{"compound": "W7Mo", "space_group": "P-4m2", "system": "+1.6% uniaxial strain along [001]", "method": "DFT (PBE)", "lattice parameter a [Å]": 5.069, "lattice parameter c [Å]": 5.146, "theoretical density [g cm⁻³]": 17.37, "mean NN distance [Å]": 2.619, "shortest W–neighbor distance in the first coordination shell [Å]": 2.534, "distance from tungsten to the furthest atom in its first coordination sphere [Å]": 3.143}
{"compound": "Ga2AlAs2Sb", "space_group": "P3m1, #156", "method": "DFT (PBEsol)", "lattice parameter a [Å]": 4.120, "lattice parameter c [Å]": 10.09, "theoretical density [g cm⁻³]": 4.907, "mean NN distance [Å]": 2.486}
{"compound": "Ni6Al7In2", "space_group": "R3, #146", "system": "+2.4% [1-100] uniaxial strain", "method": "DFT (PBE)", "lattice parameter a [Å]": 7.228, "lattice parameter c [Å]": 15.16, "theoretical density [g cm⁻³]": 5.685, "mean NN distance [Å]": 2.455, "shortest Ni–neighbor distance in the first coordination shell [Å]": 2.418, "distance from nickel to the furthest atom in its first coordination sphere [Å]": 2.874}
{"compound": "Mn2PtPd5", "space_group": "P4/mmm, #123", "system": "(110) plane strained biaxially by +0.8%", "method": "DFT (PBEsol)", "lattice parameter a [Å]": 3.851, "lattice parameter c [Å]": 7.783, "theoretical density [g cm⁻³]": 12.04, "mean NN distance [Å]": 2.704, "shortest Pt–neighbor distance in the first coordination shell [Å]": 2.704, "distance from platinum to the furthest atom in its first coordination sphere [Å]": 2.743}
{"compound": "ScAlO3 perovskite", "space_group": "Pnma, #62", "system": "-3% [001] uniaxial strain", "method": "DFT (PBEsol)", "lattice parameter a [Å]": 5.257, "cell length b [Å]": 7.290, "lattice parameter c [Å]": 4.777, "theoretical density [g cm⁻³]": 4.351, "mean NN distance [Å]": 1.912, "shortest Al–neighbor distance in the first coordination shell [Å]": 1.865, "experiment": "ScAlO3 (Pnma): a = 5.232, b = 7.205, c = 4.937 Å (283 K, diffraction, on the paper's own axes); unstrained ScAlO3 (perovskite, Pnma): density = 4.28 g/cm³"}
{"compound": "MgSn5O6", "space_group": "P4mm, #99", "system": "(001) plane strained biaxially by +1.2%", "method": "PBE+D3(BJ)", "lattice parameter a [Å]": 3.910, "lattice parameter c [Å]": 13.76, "theoretical density [g cm⁻³]": 5.635, "mean NN distance [Å]": 2.190, "shortest Sn–neighbor distance in the first coordination shell [Å]": 2.240, "distance from tin to the furthest atom in its first coordination sphere [Å]": 2.277}
{"compound": "Al4SeS3", "space_group": "P3m1, #156", "method": "PBE+D3(BJ)", "lattice parameter a [Å]": 3.592, "lattice parameter c [Å]": 15.87, "theoretical density [g cm⁻³]": 2.651, "mean NN distance [Å]": 2.348}
{"compound": "HfNb4C2N3", "space_group": "R3m, #160", "system": "(0001) plane strained biaxially by -0.8%", "method": "DFT (PBEsol)", "lattice parameter a [Å]": 3.108, "lattice parameter c [Å]": 38.78, "theoretical density [g cm⁻³]": 9.464, "mean NN distance [Å]": 2.193, "shortest N–neighbor distance in the first coordination shell [Å]": 2.179, "distance from nitrogen to the furthest atom in its first coordination sphere [Å]": 2.251}
{"compound": "Mn3Co3Pt2", "space_group": "P-4m2, #115", "system": "-0.5% [001] uniaxial strain", "method": "DFT (PBE)", "lattice parameter a [Å]": 3.699, "lattice parameter c [Å]": 7.590, "theoretical density [g cm⁻³]": 11.70, "mean NN distance [Å]": 2.601, "shortest Co–neighbor distance in the first coordination shell [Å]": 2.594, "distance from cobalt to the furthest atom in its first coordination sphere [Å]": 2.701}
{"compound": "L21 Cu2NiSn", "method": "DFT (PBEsol)", "lattice parameter a [Å]": 5.973, "theoretical density [g cm⁻³]": 9.489, "mean NN distance [Å]": 2.587, "experiment": "a = 5.92 Å (Cu2AlMn type (L21))"}
{"compound": "TaVSn2S6TeSe", "space_group": "P3m1, #156", "system": "(0001) plane strained biaxially by +1.6%", "method": "rVV10", "lattice parameter a [Å]": 3.685, "lattice parameter c [Å]": 24.10, "theoretical density [g cm⁻³]": 5.087, "mean NN distance [Å]": 2.583, "shortest S–neighbor distance in the first coordination shell [Å]": 2.383, "distance from sulfur to the furthest atom in its first coordination sphere [Å]": 2.613}
{"compound": "Ti3NbO8", "space_group": "P2/m, #10", "system": "(100) plane strained biaxially by -3%", "method": "DFT (PBE)", "lattice parameter a [Å]": 4.873, "cell length b [Å]": 2.893, "lattice parameter c [Å]": 9.136, "theoretical density [g cm⁻³]": 4.700, "mean NN distance [Å]": 1.961, "shortest O–neighbor distance in the first coordination shell [Å]": 1.925}
{"compound": "KBa4Sb3O", "space_group": "I4/mcm, #140", "system": "(010) plane strained biaxially by -0.75%", "method": "DFT (r2SCAN)", "lattice parameter a [Å]": 8.896, "lattice parameter c [Å]": 16.56, "theoretical density [g cm⁻³]": 4.916, "mean NN distance [Å]": 2.862, "shortest K–neighbor distance in the first coordination shell [Å]": 3.564, "distance from potassium to the furthest atom in its first coordination sphere [Å]": 3.582, "experiment": "unstrained KBa4Sb3O (I4/mcm): a = 8.824, c = 16.594 Å"}
{"compound": "CdHg2Zn2Te5", "space_group": "Imm2, #44", "system": "+1.5% [100] uniaxial strain", "method": "DFT (PBEsol)", "lattice parameter a [Å]": 4.537, "cell length b [Å]": 4.474, "lattice parameter c [Å]": 31.40, "theoretical density [g cm⁻³]": 6.683, "mean NN distance [Å]": 2.729, "shortest Zn–neighbor distance in the first coordination shell [Å]": 2.655}
{"compound": "Mo4S7Se", "space_group": "Pm", "system": "-1.5% biaxial strain in the (001) plane", "method": "PBE+D3(BJ)", "lattice parameter a [Å]": 5.397, "cell length b [Å]": 3.118, "lattice parameter c [Å]": 12.24, "theoretical density [g cm⁻³]": 5.542, "mean NN distance [Å]": 2.399, "shortest Se–neighbor distance in the first coordination shell [Å]": 2.512}
{"compound": "SnGe9", "space_group": "Imm2, #44", "method": "DFT (PBEsol)", "lattice parameter a [Å]": 4.071, "cell length b [Å]": 20.37, "lattice parameter c [Å]": 5.762, "theoretical density [g cm⁻³]": 5.369, "mean NN distance [Å]": 2.471, "shortest Ge–neighbor distance in the first coordination shell [Å]": 2.455}
{"compound": "TiPdSi2", "space_group": "Pmn21, #31", "system": "+0.5% [001] uniaxial strain", "method": "DFT (PBEsol)", "lattice parameter a [Å]": 3.906, "cell length b [Å]": 5.712, "lattice parameter c [Å]": 5.067, "theoretical density [g cm⁻³]": 6.182, "mean NN distance [Å]": 2.527, "shortest Si–neighbor distance in the first coordination shell [Å]": 2.506}
{"compound": "Cu2CdSnO4", "space_group": "C2/m", "method": "DFT (PBE)", "lattice parameter a [Å]": 11.92, "cell length b [Å]": 3.293, "lattice parameter c [Å]": 5.987, "theoretical density [g cm⁻³]": 6.065, "mean NN distance [Å]": 1.944, "lattice parameter β (conventional cell) [°]": 100.5}
{"compound": "PbSrTi2O6", "space_group": "P4mm, #99", "system": "+3% [110] uniaxial strain", "method": "DFT (PBEsol)", "lattice parameter a [Å]": 3.947, "lattice parameter c [Å]": 7.806, "theoretical density [g cm⁻³]": 6.649, "mean NN distance [Å]": 2.075, "shortest O–neighbor distance in the first coordination shell [Å]": 1.854, "distance from oxygen to the furthest atom in its first coordination sphere [Å]": 2.043}
{"compound": "Co2Ni2Cu", "space_group": "R3m, #160", "system": "(0001) plane strained biaxially by +1.5%", "method": "DFT-LDA", "lattice parameter a [Å]": 2.461, "lattice parameter c [Å]": 29.71, "theoretical density [g cm⁻³]": 9.553, "mean NN distance [Å]": 2.417, "shortest Cu–neighbor distance in the first coordination shell [Å]": 2.461, "distance from copper to the furthest atom in its first coordination sphere [Å]": 2.478}
{"compound": "HfZrO4", "space_group": "P21/m, #11", "system": "-1% [100] uniaxial strain", "method": "DFT (PBEsol)", "lattice parameter a [Å]": 5.102, "cell length b [Å]": 3.574, "lattice parameter c [Å]": 7.146, "theoretical density [g cm⁻³]": 8.505, "mean NN distance [Å]": 2.068, "shortest Hf–neighbor distance in the first coordination shell [Å]": 2.061}
{"compound": "W4S7Se", "space_group": "Cm, #8", "method": "PBE+D3(BJ)", "lattice parameter a [Å]": 25.07, "cell length b [Å]": 3.169, "lattice parameter c [Å]": 5.486, "theoretical density [g cm⁻³]": 8.109, "mean NN distance [Å]": 2.417, "lattice parameter β (conventional cell) [°]": 102.6}
{"compound": "MgFe6Ge6", "space_group": "P6/mmm, #191", "method": "DFT (PBE)", "lattice parameter a [Å]": 5.037, "lattice parameter c [Å]": 8.055, "experiment": "a = 5.067, c = 8.047 Å"}
{"compound": "InNaO", "space_group": "P4/mmm", "method": "DFT (PBEsol)", "lattice parameter a [Å]": 3.346, "lattice parameter c [Å]": 4.445, "theoretical density [g cm⁻³]": 5.131, "mean NN distance [Å]": 2.270}
{"compound": "Li2GaAlO4", "space_group": "C2/m, #12", "system": "(001) plane strained biaxially by +1%", "method": "DFT (PBE)", "lattice parameter a [Å]": 9.881, "cell length b [Å]": 2.909, "lattice parameter c [Å]": 4.985, "theoretical density [g cm⁻³]": 4.115, "mean NN distance [Å]": 1.986, "shortest O–neighbor distance in the first coordination shell [Å]": 1.932}
{"compound": "BiAs", "space_group": "R3m, #160", "method": "DFT (PBEsol)", "lattice parameter a [Å]": 4.182, "lattice parameter c [Å]": 10.75, "theoretical density [g cm⁻³]": 8.684, "mean NN distance [Å]": 2.830}
{"compound": "Y2CdSe4", "space_group": "P3m1, #156", "method": "DFT (PBEsol)", "lattice parameter a [Å]": 4.669, "lattice parameter c [Å]": 12.13, "theoretical density [g cm⁻³]": 4.397, "mean NN distance [Å]": 2.637, "shortest Se–neighbor distance in the first coordination shell [Å]": 2.485, "distance from selenium to the furthest atom in its first coordination sphere [Å]": 2.891}
{"compound": "zinc blende GaSb", "system": "+1.5% [111] uniaxial strain", "method": "DFT-LDA", "lattice parameter a [Å]": 6.063, "theoretical density [g cm⁻³]": 5.707, "mean NN distance [Å]": 2.621, "shortest Sb–neighbor distance in the first coordination shell [Å]": 2.621, "distance from antimony to the furthest atom in its first coordination sphere [Å]": 2.639, "average strain perpendicular to the loading direction [%]": -0.281, "experiment": "unstrained GaSb (F-43m): a = 6.1 Å (300 K); unstrained GaSb (cubic, F-43m): density = 5.61 g/cm³"}
{"compound": "Al3BAs4", "space_group": "R3m", "method": "DFT-LDA", "lattice parameter a [Å]": 3.835, "lattice parameter c [Å]": 38.13, "theoretical density [g cm⁻³]": 4.014, "mean NN distance [Å]": 2.298}
{"compound": "Ga5PAs4", "space_group": "I-4, #82", "method": "DFT-LDA", "lattice parameter a [Å]": 8.801, "lattice parameter c [Å]": 5.567, "theoretical density [g cm⁻³]": 5.232, "mean NN distance [Å]": 2.385}
{"compound": "Ba2HfZrTe6", "space_group": "P-3m1, #164", "system": "pressure: 3 GPa", "method": "DFT (PBE)", "lattice parameter a [Å]": 7.617, "lattice parameter c [Å]": 6.446, "theoretical density [g cm⁻³]": 6.716, "mean NN distance [Å]": 3.045, "shortest Ba–neighbor distance in the first coordination shell [Å]": 3.792, "distance from barium to the furthest atom in its first coordination sphere [Å]": 3.824}
{"compound": "ZnSiN2", "space_group": "P3m1, #156", "method": "DFT (PBE)", "lattice parameter a [Å]": 3.072, "lattice parameter c [Å]": 5.268, "theoretical density [g cm⁻³]": 4.686, "mean NN distance [Å]": 1.791}